Calculated properties

* rock salt SrO: evGW0 calculated energy band gap 5.88 eV [measured: band gap = 5.8 eV]
* Pb3Br2F4 (space group I4/mmm): r²SCAN+rVV10 cell volume per atom 20.3 A^3/atom
* PX-phase TiPbO₃: DFT-r2SCAN calculated energy band gap 2.64 eV
* tetragonal CuKrI (space group #129): r²SCAN+rVV10 cell volume per atom 32.3 A^3/atom
* hexagonal ZnCsF₃ (space group #194): DFT-r2SCAN calculated energy band gap 5.70 eV
* δ-SnAu: r²SCAN, with faces that a learned potential relaxed and DFT didn't formation energy of a 5 nm nanoparticle from MLIP-relaxed slabs (no DFT relaxation) 0.040 eV atom⁻¹
* cubic PbAu₂ (space group #227): DFT-r2SCAN cell volume per atom 21.7 A^3/atom [measured: volume = 20.75 Å³/atom (diffraction)]
* Si: the Si(001) surface with 1 As, 2 B and 1 H added, structure bc5f30: PBEsol ΔE vs. initial structure -1.24 eV
* ThRu3Si2 (space group P6/mmm), compare: mixture: PBE against the same mixture formation energy from competing phases (GGA-PBE) 46 meV/atom
* monoclinic Cr₂La₃N₆ (space group #12): DFT-r2SCAN formation energy per atom -1.20 eV atom⁻¹
* hexagonal ZnPtBa (space group #194): r²SCAN+rVV10 cell volume per atom 25.5 A^3/atom
* monoclinic InGaO3 (space group C2/m): r²SCAN+rVV10 net spin moment 0.00 Bohr magnetons per atom